Calculated properties

InTe, (110) film, about 13 Å thick, with Hg for the outermost In by DFT-PBEsol => electron work function 4.58 eV
B20 chromium monosilicide by SevenNet-0 (machine-learned potential) => formation energy per atom -0.40 eV per atom; vs expt.: formation enthalpy = -53.3 kJ/mol (298 K, Knudsen effusion mass spectrometry)
Cd₃InGaSnO₈ (No. 8) by DFT (LDA) => mean Ga–neighbor distance (5 nearest neighbors) 1.920 angstrom, mean In–neighbor distance (5 nearest neighbors) 2.098 angstrom
AlGaPAs (I212121) by DFT (LDA) => mixing enthalpy with respect to P4̄m2 Al₂PAs and P4̄m2 Ga₂PAs 3.316 meV per atom
calcium chloride (CaCl₂) (No. 225) by HSE06@PBE => calculated E_gap 6.39 eV; vs expt.: CaCl2 (Pnnm): band gap = 10.5 eV (single crystal, XPS and quantum yield)
InAlN2 (R3m), (11-20) surface, 6.6 Å film by DFT-PBEsol => EA 4.32 eV
MnP-type platinum monogermanide (No. 62) by DFT-PBEsol => formation energy per atom -0.52 eV per atom; vs expt.: formation enthalpy = -90.79 kJ/mol, or -0.4705 eV/atom (direct synthesis calorimetry)
MgPtO₂(112̄0) slab (No. 166), 8.9-Å-thick slab by DFT-PBE => electron work function 4.44 eV